Simulation summary

[r2SCAN meta-GGA] TaNb (Pm-3m): density = 12.61 g/cc, ΔE vs. competing phases = 11 meV per atom, atomisation energy per atom = 7.15 eV atom⁻¹, density of states at the Fermi level = 1.32 per eV per atom
[derived from AMSET without the carriers' screening of phonons (r2SCAN's bands fitted to HSE06's, with spin-orbit coupling), and from the phonons' Boltzmann equation (r2SCAN+rVV10)] Sr3Al2P4 (C2/c): peak p-type ZT at 600 K with the lattice thermal conductivity scaled from 300 K = 0.155
[G0W0@r2SCAN] shandite-type Pd3Pb2S2: G0W0 quasiparticle lifetime of electrons 2 eV above the Fermi level = 10.9 fs, single-shot GW inelastic MFP of excited electrons at 2 eV = 5.3 nm, single-shot GW inelastic MFP of excited electrons at 5 eV = 1.72 nm, G0W0 hole lifetime at 2 eV = 6.8 fs, hole IMFP at 2 eV (G0W0) = 1.1 nm
[rev-vdW-DF2] Y6C3Se2 (C2/m): density = 5.22 g/cc
[Boltzmann equation in r2SCAN, with Co's mass set to 300] Ba3Co2O9 (R-3c), temperature: 300, mass of: Co, mass: 300.0 (remark: without scattering by spins): directionally averaged κL at 300 K from the r2SCAN phonon BTE with one element's mass altered = 2.39 W m-1 K-1, lattice thermal conductivity along the most conductive direction at 300 K (BTE, r2SCAN, atomic mass of one element changed) = 2.61 W m-1 K-1, lowest directional κL at 300 K (r2SCAN, phonon BTE, mass of one element altered) = 1.96 W m-1 K-1, r2SCAN-BTE phonon thermal conductivity anisotropy factor (highest/lowest direction) at 300 K after changing the atomic mass of one element = 1.34, isotopically pure average lattice thermal conductivity at 300 K (r2SCAN, BTE, one element's mass changed) = 2.40 W m-1 K-1, κL along a at 300 K (BTE, r2SCAN, one element's mass modified) = 2.61 W m-1 K-1
[HSE06 hybrid DFT] Al2CTe (I-42d): calculated lowest direct bandgap = 1.37 eV, calculated fundamental gap including spin–orbit effects = 1.24 eV, density = 4.34 g/cc, ΔE vs. competing phases = 99 meV per atom
[ensemble Monte Carlo (on r2SCAN's valleys corrected by HSE06)] Zn2SiTe4 (I-42m): electron drift velocity at 100 kV/cm = 0.50 10⁷ cm/s
[r2SCAN+rVV10] Li2Pd (P6/mmm): spin polarization of the current (negative for minority spin) = 0.00 %, square root of the Fermi-surface average of v_F² = 9.20 10⁵ m/s, lowest plasma frequency ωp along any direction = 4.67 eV, ρλ = 12.6 10⁻¹⁶ Ω m², resistivity–mean free path product along the most favorable axis = 7.2 10⁻¹⁶ Ω m², resistivity × electron MFP, worst axis = 20.1 10⁻¹⁶ Ω m²
[revTPSS] TiWCu (P4/nmm): density = 11.40 g/cc, density of states at the Fermi level = 0.53 per eV per atom
[r2SCAN meta-GGA] Mn3Co4Sn (I4/mmm): mean atomic volume = 12.3 Å³/atom
[r2SCAN meta-GGA] thorium hexaboride (Pm-3m): mean atomic volume = 9.9 Å³/atom; vs expt.: volume 9.94 Å³/atom (diffraction)
[r2SCAN meta-GGA] NaSm3Ti2Sb2O14 (P2/c): shear modulus = 101 GPa, Young's modulus E = 254 GPa